Crystal & Symmetry & Functional & Result & experiment \\
\hline
CuNi4O8 & R-3m & r²SCAN & largest atomic moment 1.38 μB; magnetisation 0.09 T; size of the spin polarisation at Fermi level 84 % & - \\
tetragonal SnCo$_{2}$Mg & I4/mmm & r²SCAN & largest atomic moment 1.20 μB; magnetisation 0.00 T; size of the spin polarisation at Fermi level 0.0 %; lead of parallel spins over the best other order -73.2 meV per magnetic atom & - \\
tetragonal VMnLiO$_{4}$ & I$\bar{4}$ & r²SCAN+U & largest atomic moment 4.02 μB; magnetisation 0.00 T; lead of parallel spins over the best other order -11 meV per magnetic atom & - \\
MgMn2N2 & C2/m & r²SCAN & largest atomic moment 2.94 μB; magnetisation 0.00 T; size of the spin polarisation at Fermi level 0.0 %; lead of parallel spins over the best other order -423 meV per magnetic atom & - \\
orthorhombic manganous oxide & Amm2 & r²SCAN+U & largest atomic moment 4.19 μB; magnetisation 0.00 T; lead of parallel spins over the best other order -141.3 meV per magnetic atom & MnO (Fm-3m): ordered moment = 5 μB (for Mn, neutron diffraction) \\
rhombohedral ScFeO$_{3}$ & R3m & r²SCAN+U & largest atomic moment 3.80 μB; magnetisation 0.00 T; lead of parallel spins over the best other order -210 meV per magnetic atom & ScFeO3 (R3c): ordered moment = 3.71 μB (for Fe, 5 K, neutron powder diffraction) \\
tetragonal lithium iron orthosilicate & P4/nmm & r²SCAN+U & largest atomic moment 3.43 μB; magnetisation 0.00 T; lead of parallel spins over the best other order -13.1 meV per magnetic atom & - \\
Hf5V2O13 & C2/m & GGA-PBE & largest atomic moment 1.39 μB; magnetisation 0.00 T; lead of parallel spins over the best other order -14 meV per magnetic atom & - \\
monoclinic OsCsTeO$_{6}$ & P2/c & r²SCAN+rVV10 & largest atomic moment 1.10 μB; magnetisation 0.00 T & - \\
Fe3V2O10 & P-1 & r²SCAN+U & largest atomic moment 3.94 μB; magnetisation 0.00 T; lead of parallel spins over the best other order -52 meV per magnetic atom & - \\
quaternary Heusler MnCoNiSn & F-43m & r²SCAN & largest atomic moment 3.79 μB; magnetisation 1.26 T; size of the spin polarisation at Fermi level 40 %; lead of parallel spins over the best other order 103 meV per magnetic atom & saturation moment per atom = 1.2 μB (5 K, magnetisation isotherm to 50 kOe) \\
Rb3Mn2Cl7 & I4/mmm & r²SCAN+U+rVV10 & largest atomic moment 4.44 μB; magnetisation 0.00 T; lead of parallel spins over the best other order -36 meV per magnetic atom & ordered moment = 4.2 μB (Sr3Ti2O7 type, for Mn, along c, grown from the melt, neutron diffraction) \\